1. AlSb in F-43m, -3% uniaxial strain along [111], other dimensions held: HSE06@PBE theoretical direct band gap 1.984 eV [experiment: unstrained AlSb (F-43m): smallest direct gap 2.3 eV]
2. hexagonal SnGaFe$_6$ in P$\bar{6}$m2, ↑↓↑↓ spin stacking of (0001) planes: PBE unit-cell edge length a 5.213 angstrom, cell length c 4.357 angstrom, density ρ 8.476 g/cm^3, mean nearest-neighbour distance 2.514 angstrom
3. cubic NiLi in Pm$\bar{3}$m: WC volume per atom 10.5 Å³ per atom
4. trigonal AlCu$_2$Ag in P3m1: PBE (remark: doubtful) D(E) averaged from about 0.4 eV below to about 0.4 eV above E$_F$ 0.254 states/eV per atom
5. tetragonal strontium bismuth tantalum oxide, pressure: 4 GPa: SevenNet-0 (machine-learned potential) volume per atom 13.4 Å³ per atom [experiment: SrBi2Ta2O9 (I4/mmm) at ambient pressure: volume 13.85 Å³/atom (diffraction)]
6. beta-lithium aluminide in Fd$\bar{3}$m, +1% biaxial strain parallel to (111): PBE D(E) averaged from about 0.2 eV below to about 0.2 eV above E$_F$ 0.180 states/eV per atom, average Fermi velocity 5.568 10⁵ m/s, energy relative to the unstrained structure 1.244 meV atom⁻¹, ⟨σ$_∥$⟩ (tension positive) 1.245 GPa
7. orthorhombic GaCu$_2$Ag$_3$Ni$_2$ in Pmmm, pressure: 12 GPa: r²SCAN density of states at the Fermi level 0.252 states/eV per atom
8. orthorhombic Si$_5$C$_7$ in Amm2, pressure: 0.5 GPa: rev-vdW-DF2 unit-cell edge length a 6.721 angstrom, b 2.833 angstrom, cell length c 16.36 angstrom, density ρ 2.393 g/cm^3, mean nearest-neighbour distance 1.668 angstrom, d$_{min}$(C–first shell) 1.437 angstrom
9. monoclinic SnGeSi$_{10}$ in Cm, -1% biaxial strain parallel to (100): r²SCAN directionally averaged hole effective mass (harmonic mean) 0.207 m₀, energy relative to the unstrained structure 2.900 meV atom⁻¹, ⟨σ$_∥$⟩ (tension positive) -2.185 GPa
10. monoclinic CdPtHf$_4$ in C2/m: r²SCAN D(E) averaged from about 0.2 eV below to about 0.2 eV above E$_F$ 0.551 states/eV per atom
11. trigonal WSnTe$_4$ in P3m1: MACE-MPA-0 (machine-learned potential) (remark: doubtful: it includes the strain energy of another functional's geometry) formation enthalpy 0.07 eV/atom
12. orthorhombic Ni$_3$Pt in Cmmm: LAK D(E) averaged from about 0.2 eV below to about 0.2 eV above E$_F$ 0.546 states/eV per atom, average Fermi velocity 4.357 10⁵ m/s, spin polarization around the Fermi energy -45.48 %, maximum atom-resolved spin moment 0.978 μ_B